DFT results

At the PBE+D4 level, a (112̄0) slab of EuGe2-type CaSi₂ (7.8 Å thick film) (remark: doubtful: it includes the strain energy of another functional's geometry) shows a surface energy per unit area of 0.9 J/m².
According to DFT-PBE, a neutral vacant As site (next to 1 Al and 3 In) in In₂AlPAs₂ (#8) (36-atom cell, chemical potentials of the pure elements) has an E_form of 2.6 eV.
At the DFT-PBEsol level, BPC2 (P2221) shows a cell volume per atom of 8 Å³/atom.
According to DFT-PBEsol, a neutral Si-on-W antisite defect (site 1 of 2) in WSiC₂ (#156) (32-atom cell, chemical potentials of the pure elements) has an E_form of -0.3 eV.
At the DFT-PBEsol level, a (112̄0) slab of NiCo₂Si₆ (#164) (7.5 Å thick film) shows a work function of 5.1 eV.
According to PET-MAD-S 1.6 (machine-learned potential), a neutral interstitial N atom in body-centered cubic Nb (32-atom cell, chemical potentials of the pure elements) has an E_form of -2.8 eV.
According to MACE-MPA-0 (machine-learned potential), Sr2MnO4 (I4/mmm) (remark: not the ground state) has a cell volume per atom of 14 Å³/atom. As measured, Sr2MnO4 (I4/mmm) has a volume of 12.80 Å³/atom (diffraction).
At the DFT-PBEsol level, InAlO3 (C2/m) shows an a-axis length of 12.84 Å, a lattice constant b of 3.172 Å and a c-axis length of 5.925 Å.